formula	functional	bulk modulus [GPa]	lab value
O'3-NaNiO₂	RPBE	91	bulk modulus = 119.6 GPa (monoclinic Jahn-Teller distorted layered, 290 K, high-pressure neutron powder diffraction)